compound	space group	case	theory	remark	highest zone-center phonon [cm-1]	measured
KTlS3	Cmc21	-	PBEsol	without LO-TO splitting	442	-
Al1 In5 P4 Sb2	P3m1	+0.75% uniaxial strain along [1-100]	SevenNet-l3i5 (machine-learned potential)	without LO-TO splitting	408	-
Cu4S3O	I-42m	at 5 GPa	PET-MAD-S 1.6 (machine-learned potential)	without LO-TO splitting	434	-
Nb1 Ru2 Zn1	Fm-3m	at 10 GPa	HSE06	without LO-TO splitting	227	-
Ge4 Pd1 Pt1	P4/mmm	-	PET-OMAD-S (machine-learned potential)	without LO-TO splitting	199	-
Ta2Pd	P4/nmm	+0.75% shear strain between [001] and [100]	PET-OMAD-S (machine-learned potential)	without LO-TO splitting	186	-
Hf2PdAg	P4/mmm	on the lattice of Lu2PdAg	MACE-MPA-0 (machine-learned potential)	without LO-TO splitting	92	-
wurtzite InN	P63mc	-2.4% uniaxial strain along [11-20], other dimensions held	r2SCAN	without LO-TO splitting	593	InN (F-43m): highest zone-centre phonon 457 cm⁻¹ (film, Raman scattering)
Mg2Zn3STe4	R3m	-	r2SCAN	without LO-TO splitting	361	-
Br2 Cl1 Tl1	P1	-	r2SCAN+D3(BJ)	without LO-TO splitting	222	-
Ti4IrAu	P4/mmm	-	r2SCAN	without LO-TO splitting	343	-
Cs1 Ga2 K1 Pb2	P4mm	-	SevenNet-0 (machine-learned potential)	without LO-TO splitting	121	-
rutile SnO2	-	-1.2% biaxial strain in the (100) plane	HSE06	without LO-TO splitting	784	unstrained SnO2 (rutile (cassiterite), P42/mnm): highest zone-centre phonon 773 cm⁻¹ (Raman)
Cd1 Sn1	Pm-3m	on the lattice of InSn	vdW-DF3-opt2	without LO-TO splitting	70	-
Mo4 Nb3 Ta1	Pmmm	+1.6% uniaxial strain along [010], other dimensions held	r2SCAN	without LO-TO splitting	247	-
Al3 Au2 Y1	P6/mmm	-	PET-OMAD-S (machine-learned potential)	without LO-TO splitting	421	-